r²SCAN+rVV10 predicts that BaMg(SeO3)2 [P21/c] has a volume of 15.9 Å³/atom.
r2SCAN meta-GGA gives Co5Pt2 [C2/m] a volume of 12.3 Å³/atom.
r2SCAN meta-GGA predicts that CaHf2P3 [P-3m1] has a volume of 19.8 Å³/atom.
r²SCANh gives GaZr3N2 [P63/mmc] a volume of 14.6 Å³/atom.
r2SCAN meta-GGA predicts that O6Sn2Zr [P-31m] has a volume of 12.2 Å³/atom.
r2SCAN meta-GGA predicts that LiNdO6Ti2 [Pmc2_1] has a volume of 11.2 Å³/atom.
r2SCAN meta-GGA gives Cu4In [I4/m] a volume of 13.4 Å³/atom.
r²SCAN+rVV10 predicts that Th2OsGe [P21/m] has a volume of 24.6 Å³/atom.
HSE06+D3 predicts that BiGaSe3 [Pm] has a volume of 27.1 Å³/atom.
r2SCAN meta-GGA gives AgB7Ga24N32 [P1] a volume of 10.4 Å³/atom.
r²SCAN+D4 gives As4S2Se [R-3m] a volume of 22.0 Å³/atom.
r2SCAN meta-GGA predicts that Nb5Ta4W2 [P-1] has a volume of 17.6 Å³/atom.
r²SCAN+rVV10 gives Ba2S4Sn [P2_1/c] a volume of 28.7 Å³/atom. In experiments on Ba2S4Sn (Pna21), the volume is 29.54 Å³/atom (diffraction).
r2SCAN meta-GGA predicts that BCsSe3 [P2_1/c] has a volume of 29.8 Å³/atom. Measurements on it find a volume of 28.56 Å³/atom (diffraction).
r2SCAN meta-GGA predicts that Ag2GeMgSe4 [I-4] has a volume of 25.8 Å³/atom.
r²SCAN+rVV10 gives SeSn3 [Pmm2] a volume of 27.3 Å³/atom.
r²SCANh gives PbTe4Y2 [P2/m] a volume of 36.0 Å³/atom.
r2SCAN meta-GGA gives Ag3Sr7 [P6_3mc] a volume of 40.7 Å³/atom.
r2SCAN meta-GGA predicts that Ca2Cu3 [Cmcm] has a volume of 21.1 Å³/atom.
r2SCAN meta-GGA gives Au2Si2Y [I4/mmm] a volume of 18.4 Å³/atom.
r²SCAN+rVV10 predicts that Au5LaSc4 [P4/mmm] has a volume of 20.3 Å³/atom.
r2SCAN meta-GGA predicts that Mg4SrZn [Pmma] has a volume of 25.5 Å³/atom.
r2SCAN meta-GGA predicts that GaRh5Zr2 [Pbam] has a volume of 15.2 Å³/atom.
r²SCAN+U predicts that barium dititanate [Pnma] has a volume of 13.8 Å³/atom. Measurements on BaTi2O5 (C2) find a volume of 12.70 Å³/atom (293 K, diffraction).
r2SCAN meta-GGA predicts that Au11Sr3 [Immm] has a volume of 22.3 Å³/atom.
r²SCAN+D4 predicts that YSbSe3 [R3m] has a volume of 27.8 Å³/atom.
HSE06 hybrid DFT predicts that BiLa7N16O8Ta8 [Fmm2] (NM calculation) has a volume of 13.2 Å³/atom.
r2SCAN meta-GGA predicts that magnesium hydroxyfluoride [Pnma] has a volume of 8.9 Å³/atom. Experiment gives Mg(OH)F (Pnma) a volume of 9.10 Å³/atom (diffraction).
r2SCAN meta-GGA predicts that CaGe3Ni2 [I4/mmm] has a volume of 16.7 Å³/atom.
r²SCAN+rVV10 predicts that As2Cl9Cs3 [P-3m1] has a volume of 29.5 Å³/atom.
r2SCAN meta-GGA predicts that CuLi [Fd-3m] has a volume of 12.5 Å³/atom.
r2SCAN meta-GGA gives YPd5Te [P4/mmm] a volume of 18.3 Å³/atom.